DFT results

Crystal & Symmetry & System & Method & Remark & Result & lab value \\
\hline
orthorhombic NbW2(010) slab & Fmmm & d_slab = 6.8 Å & PBE & - & surface energy 3.04 J m-2 & - \\
rhombohedral Cd2SSe & R3m & neutral missing cadmium atom (next to 3 S and 1 Se), cell size N_atoms = 28 & PBEsol & - & average outward relaxation of the first-neighbor shell around the defect -0.101 Å; greatest distance moved by any host atom 0.240 Å & - \\
β-Co(111) slab & - & d_slab = 15.9 Å & PBE & doubtful & surface energy 2.49 J m-2 & Co (Fm-3m): mean surface energy 1.95 J/m² (solid-vapour, near melting point) \\
orthorhombic OS3Ti2 & Amm2 & - & PBEsol & - & atomic volume 16.2 A^3/atom & - \\
rhombohedral AuC2N2Rb & R-3 & - & MS2 & - & calculated bandgap 3.43 eV & - \\
orthorhombic FeMoP(100) slab & Pnma & d_slab = 5.9 Å & PBE & doubtful & mean nearest-neighbor separation 2.296 Å; extent of the slab's atomic coordinates along the surface normal 5.617 Å; shortest nearest-neighbor distance 2.174 Å & - \\
trigonal N2TaW(11-20) slab & P3m1 & d_slab = 7.6 Å & PBEsol & - & electronic density of states near the Fermi level (within about 0.2 eV) 0.465 states/eV per atom & - \\
monoclinic NbW & Pm & - & r2SCAN+rVV10 & - & electronic density of states near the Fermi level (within about 0.4 eV) 0.655 states/eV per atom & - \\
trigonal CGe6Si(11-20) slab & P3m1 & d_slab = 3.8 Å & PBEsol & - & surface energy 0.66 J m-2 & - \\
wurtzite CdO & - & - & PBEsol & - & atomic volume 16.3 A^3/atom & CdO (Fm-3m): volume 12.94 Å³/atom (diffraction) \\
hexagonal CaClF & P6_3/mmc & neutral missing calcium atom, 24-atom supercell, referenced to the pure elements & PBE & - & formation energy 10.72 eV & - \\
monoclinic Cd2MgS3 & Cm & - & r2SCAN & - & effective mass of electrons 0.21 m_e & - \\